DFT results

Fe2Co2BC (space group Pm, no. 6) | PET-OMat-S (machine-learned potential) (remark: without LO-TO splitting) | maximum zone-center phonon frequency (no LO-TO splitting) 694 cm^-1
Ta3Nb2P5 (space group Cm) | SCAN | calculated band gap 0.0 eV
rock-salt silver monofluoride, -1.2% axial strain in the [001] direction | TPSS | calculated band gap 0.0 eV [measured: unstrained AgF (Fm-3m): band gap = 2.8 eV (4.8 K)]
Ni2InSb (space group Fm-3m, no. 225), at a pressure of 2 GPa | PBE | cell volume per atom 16 Å³ per atom